Task: estimate the r²SCAN+rVV10 result for Cs2Mn2O3N (R3).
Answer: mean atomic volume 18 Å³ per atom

Q: What does r2SCAN meta-GGA give for NaGaTe2 (I-42d)?
A: The clamped-ion permittivity ε∞ computed with the r2SCAN functional is 6.04.

Task: estimate the r2SCAN meta-GGA result for Ta₆Ni₈Be₁₅ (Fm3̄m, cubic).
Answer: ΔEf -0.4 eV/atom

Q: What does r²SCAN+rVV10 give for BiAs2Te3I3 (P31m)?
A: The mean atomic volume is 35 Å³ per atom.

Q: What does HSE06 hybrid DFT give for MnCuP (Pnma, orthorhombic)?
A: The theoretical bandgap energy is 0.6 eV.

Measurements on AgLaOS (P4/nmm) find a volume of 18.53 Å³/atom (diffraction).
Task: estimate the GGA-PBE result for AgLaOS (P4/nmm, tetragonal).
Answer: mean atomic volume 19 Å³ per atom

Task: estimate the GGA-PBE result for LiEuH₃ (Pm3̄m, cubic).
Answer: crystal density 5.24 g/cm3, decomposition energy (negative if stable) -7 meV per atom, atomization energy per atom 2.59 eV/atom and density of states at the Fermi level 0.09 per eV per atom

Q: What does GGA-PBEsol give for Y₃Fe₂Al₃O₁₂ garnet (compare: mixture)?
A: The V0 (PBEsol) is 11.21 Å³ per atom, the energy of formation ΔEf (GGA-PBEsol) is -2.838 eV/atom and the maximum atomic moment m_max at the PBEsol level is 3.81 μB.

Task: estimate the r2SCAN meta-GGA result for LiBaMn2As3 (Pmm2).
Answer: largest atom-resolved magnetic moment 4.05 μB, saturation magnetisation μ_0M_s 0.58 T, abs((N_↑ − N_↓)/(N_↑ + N_↓)) at EF 100 % and energy by which FM order is favored over the best competing order 30.4 meV per magnetic atom

Task: estimate the GGA-PBEsol result for Cu3Mg4HfO12 (Im-3).
Answer: theoretical bandgap energy 0.0 eV

Q: What does r²SCAN+U give for CuMn(CO3)2 (P21/c) (remark: the magnetic order is undecided)?
A: The total magnetic moment per atom is 0.4 μB per atom.

Task: estimate the r2SCAN meta-GGA result for ZrIn2 (I41/amd).
Answer: total magnetic moment per atom 0.0 μB per atom

Task: estimate the r²SCAN+rVV10 result for GdTe₂O₅Cl (P4/nmm, tetragonal).
Answer: mean atomic volume 14 Å³ per atom

In experiments on ZrRu2 (P63/mmc), the volume is 16.23 Å³/atom (diffraction).
Q: What does r2SCAN meta-GGA give for MgZn2-type ZrRu₂?
A: The mean atomic volume is 16 Å³ per atom.

Task: estimate the r²SCAN+rVV10 result for Cd₃BeS₄ (Pmn2₁, orthorhombic).
Answer: total magnetic moment per atom 0.0 μB per atom

Q: What does r2SCAN meta-GGA give for TlTiF4 (P4/mmm)?
A: The largest atom-resolved magnetic moment is 0.68 μB, the saturation magnetisation μ_0M_s is 0.00 T and the energy by which FM order is favored over the best competing order is -32 meV per magnetic atom.

Task: estimate the r²SCAN+rVV10 result for Ra₇O₄I₆ (C2/m, monoclinic).
Answer: total magnetic moment per atom 0.0 μB per atom

Task: estimate the r²SCAN+rVV10 result for Ru₂Sb (Fm3̄m, cubic) (spin-restricted).
Answer: mean atomic volume 18 Å³ per atom

Task: estimate the r2SCAN meta-GGA result for Y₄Fe₃C₃ (Pm3̄n, cubic).
Answer: ΔEf -0.2 eV/atom

Q: What does r2SCAN meta-GGA give for Fe2WGa (Fm-3m)?
A: The ΔEf is 0.0 eV/atom.

Q: What does GGA-PBE give for NiCr₂Te₄ (C2/m, monoclinic)?
A: The ΔEf is -0.2 eV/atom.

Q: What does r2SCAN meta-GGA give for Cu3MnO4 (Pnnm) (remark: the magnetic order is undecided)?
A: The largest atom-resolved magnetic moment is 2.56 μB, the saturation magnetisation μ_0M_s is 0.27 T and the energy by which FM order is favored over the best competing order is -53.9 meV per magnetic atom.

Task: estimate the r2SCAN meta-GGA result for V₄FeIrSi₂ (Pm, monoclinic).
Answer: mean atomic volume 13 Å³ per atom

Q: What does GGA-PBE give for FeRuSb (F4̄3m, cubic)?
A: The total magnetic moment per atom is 1.0 μB per atom.